DFT results

ordered HgS0.5Se0.5 in P3m1 by SevenNet-0 (machine-learned potential) → lowest optical-branch frequency at the BZ center (negative for an imaginary mode) 21.94 cm⁻¹
high-temperature clinoenstatite (magnesium metasilicate), [010] axis strained uniaxially by -2% by PET-OMAD-S (machine-learned potential) → average volume per atom 10.8 Å³ per atom; vs observed: unstrained MgSiO3 (Pbca): volume = 10.39 Å³/atom (diffraction)
CdInAlO4 in R3m by MACE-MPA-0 (machine-learned potential) → lowest optical-branch frequency at the BZ center (negative for an imaginary mode) 71.96 cm⁻¹
La2RuScO6 in P4/mmm by PBE (remark: doubtful) → total magnetic moment per atom 0.07 μ_B/atom
ordered CdSe0.25Te0.75 in P3m1 by PBE → hole conductivity effective mass (directional harmonic mean) 0.122 mₑ
K2PbPBr in Cmmm by r2SCAN → cell parameter a 6.567 Å, lattice constant b 10.11 Å, length of lattice vector c 5.359 Å, density ρ 3.698 g/cm^3, average nearest-neighbor distance 2.986 Å
HfNiSi in F-43m, -2.25% biaxial strain in the (001) plane, other dimensions held by PBE → lowest optical-branch frequency at the BZ center (negative for an imaginary mode) 251.0 cm⁻¹
Ru6Ir in P-3m1, (10-10)-plane biaxial strain: -0.8% by PBEsol → average volume per atom 13.3 Å³ per atom
CsCl-type SiRu in Pm-3m by revTPSS → near-Fermi-level density of states (DOS, window half-width ≈ 0.2 eV) 0.112 states/eV per atom
Ba3Ti2SnO9 in Cmmm by HSEsol → calculated minimum direct band gap 3.841 eV
ordered W0.8Mo0.2N in P-6m2, (0001)-plane biaxial strain: -2% by SevenNet-0 (machine-learned potential) → strain energy E_s 21.58 meV per atom, average of the two in-plane principal stresses (tension taken as positive) -17.50 GPa
BiSbTe3, nanosheet, +0.75% equibiaxial in-plane strain by WC → ionization potential (IP) 5.07 eV
TaW2Mo in F-43m by PET-OMat-S (machine-learned potential) → bulk modulus 260 GPa
Pr3CdC in Pm-3m by PBE+U → total magnetic moment per atom 1.39 μ_B/atom
diamond cubic Si in Fd-3m, at 3 GPa by WC → calculated minimum direct band gap 2.549 eV; vs observed: Si (Fd-3m) at ambient pressure: smallest direct gap = 3.4 eV (300 K)
Sn3Si in P-4m2, -0.8% uniaxial strain along [110] by PBEsol+D3(BJ) → strain energy E_s 0.279 meV per atom, applied uniaxial stress (σ > 0 for tension) -0.396 GPa
Cu2CdZnO4 in Pm by MACE-MPA-0 (machine-learned potential) → bulk modulus 108 GPa
sodium hydroxide in R3m by AM05 → average volume per atom 10.1 Å³ per atom; vs observed: NaOH (P21/m): volume = 10.98 Å³/atom (diffraction)
chromium(III) oxide in R-3c, (10-10)-plane biaxial strain: -2% by WC → total magnetic moment per atom 0.00 μ_B/atom
LiC in Immm, (001)-plane biaxial strain: +4.5% by PBE+D3(BJ) → lowest optical-branch frequency at the BZ center (negative for an imaginary mode) 290.7 cm⁻¹
Cr2MnP3 in P-3m1 by SevenNet-0 (machine-learned potential) (remark: doubtful: it relaxed to a cell whose proportions differ from the given one's by over 8%) → C44 136.8 GPa, Poisson's ratio ν_H in the Hill approximation 0.318, longitudinal wave velocity of the polycrystalline aggregate 6.603 km/s, transverse elastic wave velocity in the polycrystal 3.409 km/s, elastic-constant Debye temperature T_D 495.5 K
CdSnGe2O7 in C2, (001)-plane biaxial strain: -1.6% by r²SCAN+rVV10 → CBM effective mass 0.27 mₑ
rock-salt TiC in Fm-3m, +1.5% biaxial strain in the (001) plane, other dimensions held by GFN1-xTB (tight binding) → lowest optical-branch frequency at the BZ center (negative for an imaginary mode) 333.6 cm⁻¹
TiMoSe4 in P-6m2 by SevenNet-l3i5 (machine-learned potential) (remark: doubtful: it includes the strain energy of another functional's geometry) → E_form -0.85 eV atom⁻¹
TiV2NbO8 in Pm, +1% biaxial strain in the (010) plane by PBEsol → cell parameter a 6.140 Å, lattice constant b 3.846 Å, length of lattice vector c 8.651 Å, density ρ 3.013 g/cm^3, average nearest-neighbor distance 1.850 Å, shortest V–neighbor distance in the first coordination shell 1.763 Å
Ti4C3 in R-3m, (10-10)-plane biaxial strain: -1.5% by PBEsol → perpendicular strain ε_⊥ along the (10-10) normal 1.933 %
Zr3Nb2WN6 in Cmmm, constrained to the Ti3Nb2WN6 lattice by PBEsol → near-Fermi-level density of states (DOS, window half-width ≈ 0.4 eV) 0.392 states/eV per atom
HfZr3O8 in Pmm2, +1% biaxial strain in the (010) plane by PBE → cell parameter a 3.653 Å, lattice constant b 7.176 Å, length of lattice vector c 5.331 Å, density ρ 6.893 g/cm^3, average nearest-neighbor distance 2.070 Å, shortest O–neighbor distance in the first coordination shell 2.062 Å
zinc-blende CdTe in F-43m, -0.75% biaxial strain in the (001) plane by r2SCAN → average volume per atom 35.1 Å³ per atom; vs observed: unstrained CdTe (F-43m): volume = 34.01 Å³/atom (diffraction)
ordered SnS1.5Se0.5 in Cm by LDA (remark: doubtful: it includes the strain energy of another functional's geometry) → energy relative to the Cm ordering with 33% unlike pairs 4.890 meV per atom
Ge7Si5 in Cm, -3.6% biaxial strain in the (001) plane, other dimensions held by PBEsol (remark: doubtful) → strain energy E_s 37.45 meV per atom
SiS2 in P42/mnm by LDA → average volume per atom 16.8 Å³ per atom; vs observed: SiS2 (I-42d): volume = 21.34 Å³/atom (diffraction)